Computed values

crystal	symmetry	system	experiment	functional	remark	result
Bi3SbSTe5	R3m	-	-	HSE06+D3(BJ)	-	theoretical minimum direct band gap 0.799 eV
GeO6TaY	P312	biaxially strained by -1% in the (0001) plane	-	DFT-LDA	-	theoretical minimum direct band gap 3.630 eV
Bi4Cu3La3	I-43d	under uniaxial strain of -1% in the [110] direction	-	DFT (PBEsol)	-	theoretical minimum direct band gap 0.336 eV
PtSSe3Sn	P3m1	sheared by +2.25% between the [0001] and [11-20] axes	-	DFT-LDA	doubtful: the gap is so narrow that the bands may be crossed or inverted	theoretical minimum direct band gap 0.985 eV
wurtzite zinc monosulfide	-	initialized in the wurtzite phase	band gap = 3.91 eV (2H, 2 K, gap at Gamma)	HSE06 hybrid DFT	-	theoretical minimum direct band gap 3.367 eV; total energy with respect to the P63mc structure 1.33 meV atom⁻¹
Ag3As2O8Sc	C2/m	-	-	v2-sregTM	-	theoretical minimum direct band gap 1.325 eV
Ca2Ga2O5	Ima2	-1.2% uniaxial strain along [010]	-	HSEsol	-	theoretical minimum direct band gap 3.925 eV; median of the energy distribution of optical transitions 10.82 eV
C2H7N3O2	P-1	pressure: 4 GPa	-	rVV10	-	theoretical minimum direct band gap 3.322 eV
caesium silver bismuth bromide (Cs2AgBiBr6)	Fm-3m	+2.4% biaxial strain parallel to (001), zero out-of-plane strain	Cs2AgBiBr6 (Fm-3m): smallest direct gap = 2.5 eV (film, optical absorption)	DFT (PBEsol)	-	theoretical minimum direct band gap 2.196 eV
O8SSeTe2	Cm	under uniaxial strain of -1.6% in the [100] direction	-	DD-r²SCANH	-	theoretical minimum direct band gap 5.297 eV
Sr3V2O8	R-3m	-1.5% uniaxial strain along [1-100]	unstrained Sr3V2O8 (rhombohedral, R-3m): optical gap = 3.85 eV (fundamental absorption boundary, optical absorption)	rSCAN	-	theoretical minimum direct band gap 4.176 eV
C4H10F4GeS2	P21/c	pressure: 3 GPa	-	r²SCAN+D3(BJ)	-	theoretical minimum direct band gap 5.090 eV